PBEsol+DMFT predicts that MnNi$_6$Zn (P4/mmm, #123) has a theoretical E$_{gap}$ of 0.00 eV.
r2SCAN predicts that Zr$_2$C$_3$ (Cmcm, #63) (same cell size and shape as Zr$_2$B$_3$) has an average DOS within approximately ±0.2 eV of the Fermi level of 0.256 states/eV per atom.
r2SCAN gives MgZnAl$_4$O$_8$ (Amm2, #38) a theoretical smallest direct gap of 5.123 eV.
PBEsol predicts that Rb$_2$AgCrI$_6$ (P-3m1, #164) (AFM, alternating (10-11) planes) has a total magnetic moment per atom of 0.00 μ_B/atom.
r2SCAN gives Ba2AuCuAs2 (P-6m2) (at 6 GPa) an average DOS within approximately ±0.2 eV of the Fermi level of 0.071 states/eV per atom.
HSE06 predicts that Mg$_2$Y$_2$Rh$_4$SnSi$_3$ (P-1, #2) (P-1 configuration, 42% heteroatomic pairs) (remark: doubtful: it includes the strain energy of another functional's geometry) has an E$_f$ of -0.97 eV/atom.
PBEsol predicts that DyCsSe2 (R-3m) has a cell volume per atom of 31.3 Å3/atom.
PBEsol predicts that TaV$_4$W$_5$ (P4/mmm, #123) has a cell volume per atom of 14.6 Å3/atom.
HSE06 gives BaFeTeO$_6$ (P312, #149) a harmonic mean of the directional hole effective masses of 2.897 m_0 and a max. atomic spin moment m$_s$ of 1.974 μB.
HSE06 predicts that KOsO3 (Pm-3m) has a theoretical E$_{gap}$ of 0.00 eV.
PBEsol gives Pt$_4$Ni$_3$PdAu$_4$Al$_4$ (I4mm, #107) (same cell size and shape as Pt$_4$Ni$_3$PdAu$_4$Ga$_4$) a theoretical E$_{gap}$ of 0.00 eV.
PBEsol gives Mn$_3$Pd$_5$ (P2/m, #10) a cell volume per atom of 14.1 Å3/atom.
mBEEF predicts that PtCuGaZn (F-43m, #216) has a cell volume per atom of 13.5 Å3/atom.
r2SCAN gives LuSe$_2$ (C2/m, #12) a theoretical smallest direct gap of 1.674 eV.
GFN1-xTB (tight binding) gives 3R-WS$_2$ (R3m, #160) (+1.5% shear, axes [1-100] and [11-20]) a harmonic mean of the directional hole effective masses of 0.601 m_0, an elastic strain energy of 1.000 meV per atom and a shearing stress of 1.259 GPa. When WS2 (single layer, P63/mmc) is measured, the hole mass is 0.4 m_e (monolayer, film, 110 K, ARPES).
HSE06+D3 predicts that C$_4$H$_5$NO$_3$ (P2$_1$2$_1$2$_1$, #19) (at 1 GPa) has a lattice parameter a of 5.315 Å, a lattice parameter b of 7.037 Å, a lattice parameter c of 12.05 Å, a volumetric mass density of 1.696 g/cm³, a nearest-neighbor distance averaged over all atoms of 1.135 Å and a d$_{min}$(H–first shell) of 1.004 Å. In experiments on C4H5NO3 (P212121), a = 7.276, b = 7.67, c = 8.947 Å (295 K, diffraction, on the paper's own axes).
HSE06+BSE predicts that MgSnF$_6$ (R-3, #148) has an E$_B$ of the lowest-lying direct exciton of 2.793 eV, an E$_{opt}$ (first bright exciton) of 5.300 eV and a RI at 589 nm (incl. excitons) of 1.428.
PET-OMat-S (machine-learned potential) gives Mg4RuCu3 (P4/mmm) an E$_f$ of -0.02 eV/atom.
LDA gives B2 MnPd (Pm-3m) (+2.4% biaxial strain in the (001) plane) (remark: not the ground state) an average DOS within approximately ±0.2 eV of the Fermi level of 0.534 states/eV per atom, a Fermi-surface average of v$_F$ of 5.300 10⁵ m/s, a spin polarization ratio near the Fermi energy of -47.54 %, a max. atomic spin moment m$_s$ of 3.783 μB and a direction-averaged in-plane stress σ$_{ip}$ (positive for tension) of 1.146 GPa. Experimentally, unstrained MnPd (P4/mmm) has an ordered moment of 4.4 μB (for Mn, neutron diffraction).
WC gives CsAsCl$_6$ (F-43m, #216) (same cell size and shape as CsVCl$_6$) a theoretical smallest direct gap of 1.181 eV.
HSE06 gives Ti$_2$Ir$_4$Ni$_2$B (I4/mmm, #139) a theoretical E$_{gap}$ of 0.00 eV.
MACE-MPA-0 (machine-learned potential) gives Ta$_6$FeBi$_2$ (P-62m, #189) a lowest optical phonon frequency at Γ (imaginary shown as negative) of 36.46 1/cm.
PBEsol gives NbCo$_3$Ge$_2$ (P4/mmm, #123) an E$_f$ of -0.19 eV/atom.
r2SCAN predicts that Mg$_4$Pd$_2$GaAl (P-6, #174) has a volumetric mass density of 4.720 g/cm³, a nearest-neighbor distance averaged over all atoms of 2.689 Å, a lattice parameter a of 7.593 Å and a lattice parameter c of 8.600 Å.